Calculated properties

Compound & Space group & Case & Functional & Calculated minimum direct energy gap [eV] & experiment \\
\hline
lanthanum aluminium oxide (LaAlO$_3$) & I4/mcm & (100) face, slab thickness = 8.1 Å & HSE06@PBE & 5.625 & bulk LaAlO3 (R-3c): band gap = 5.6 eV (single crystal, optical measurement) \\